Simulation summary

formula & space group & system & experimental value & method & remark & result \\
\hline
RuIrCuAl & P4mm & - & - & DFT-PBEsol & - & mean atomic volume 13.0 A^3/atom \\
CuZr & Cm & -0.5% biaxial strain in the (001) plane & - & DFT-r2SCAN & - & calculated E$_g$ 0.00 eV \\
Pt$_3$TeSe$_5$ & P3m1 & - & - & DFT (LDA) & - & ΔE$_f$ -0.33 eV atom⁻¹ \\
HfZrN2 & P4/mmm & - & - & PET-OMat-S (machine-learned potential) & - & bulk modulus B$_0$ 247 GPa \\
Li$_2$Sn$_2$O$_5$ & Ccc2 & - & - & DFT-PBEsol & - & longest Sn bond length in the first coordination shell 2.005 Å \\
TiPdZn$_2$ & Fm$\bar{3}$m & +0.8% uniaxial strain along [110] & - & DFT-PBEsol & - & theoretical density 8.384 g/cc; nearest-neighbor distance averaged over all atoms 2.633 Å; min. Zn–1NN distance 2.633 Å; longest Zn bond length in the first coordination shell 2.641 Å; avg. transverse strain ε$_T$ -0.282 % \\
HfTaNb$_2$N$_4$ & P2/m & - & - & revTPSS & doubtful: it includes the strain energy of another functional's geometry & ΔE$_f$ -1.18 eV atom⁻¹ \\
WPtTe$_4$ & Cm & at 3 GPa & - & r2SCAN+D3(BJ) & - & theoretical density 9.985 g/cc; nearest-neighbor distance averaged over all atoms 2.653 Å; ⟨d⟩ from the Pt site to its 6 NNs 2.690 Å \\
SiGe & P3m1 & - & - & DFT (LDA) & - & isotropic shear modulus μ (Hill approximation) 56.86 GPa; VRH-averaged elastic modulus E 139.4 GPa; single-crystal elastic constant C11 168.2 GPa; single-crystal elastic constant C12 50.05 GPa; single-crystal elastic constant C13 34.34 GPa \\
Ta$_3$SbSe$_{10}$ & Pmm2 & - & - & RPBE & - & DOS near E$_F$ (about ±0.4 eV) 0.555 states/eV per atom \\
WMoSTe$_3$ & P3m1 & +2% uniaxial strain along [11-20] & - & rev-vdW-DF2 & - & calculated E$_g$ 0.31 eV \\
VN & P63mc & +1.5% biaxial strain in the (0001) plane & unstrained VN (Fm-3m): volume = 8.77 Å³/atom (diffraction) & PET-MAD-S 1.6 (machine-learned potential) & - & mean atomic volume 10.8 A^3/atom \\
Mn$_3$Ge & Pm$\bar{3}$n & - & - & SevenNet-l3i5 (machine-learned potential) & - & mean atomic volume 12.1 A^3/atom \\
fcc tungsten & - & - & W (bcc, Im-3m): bulk modulus = 311 GPa (single crystal, 300 K, adiabatic) & EAM (force field) & doubtful: the cell is unstable against strain in DFT & bulk modulus B$_0$ 167 GPa \\
Ba$_2$SrPBi & P4/mmm & - & - & HSEsol & - & calculated E$_g$ 0.00 eV \\
SnGe$_3$O$_8$ & Cmmm & +2.4% uniaxial strain along [010] & - & PET-OMat-S (machine-learned potential) & - & mean atomic volume 10.7 A^3/atom \\
La2YAl3O9 & P-3m1 & - & - & r2SCAN+rVV10 & - & calculated minimum vertical band gap 4.005 eV \\
Ba$_3$Ti$_2$SnO$_9$ & Cm & - & - & DFT-PBE & - & ⟨d⟩ from the Ba site to its 8 NNs 2.866 Å \\
Pb$_3$ZrSn$_2$O$_9$ & P4/mmm & on the lattice of Pb3ZrTi2O9 & - & DFT-r2SCAN & doubtful & hole conductivity effective mass (directional harmonic mean) 0.562 m_e \\
Lu$_2$TaNbO$_8$ & Immm & - & - & DFT-PBEsol & - & mean atomic volume 12.7 A^3/atom \\
Cs$_5$AuSb$_2$ & R$\bar{3}$m & - & - & MACE-MPA-0 (machine-learned potential) & without LO-TO splitting & maximum zone-center phonon frequency (no LO-TO splitting) 162 cm⁻¹ \\
SnSSe & P$\bar{3}$m1 & -0.8% biaxial strain in the (0001) plane & - & vdW-DF-cx & - & strain energy 1.158 meV/atom; avg. in-plane stress (+ = tension) -0.969 GPa \\
chromium phosphide & P6$_3$/mmc & - & - & DFT-PBE & - & DOS near E$_F$ (about ±0.2 eV) 0.728 states/eV per atom; mean carrier speed at the Fermi energy 3.689 10⁵ m/s; spin polarisation near the Fermi level 35.05 %; maximum local spin moment 2.773 μB \\
Y$_2$CoBiAs & P6$_3$/mmc & - & - & DFT-PBE & - & magnetization M 0.19 Bohr magnetons per atom \\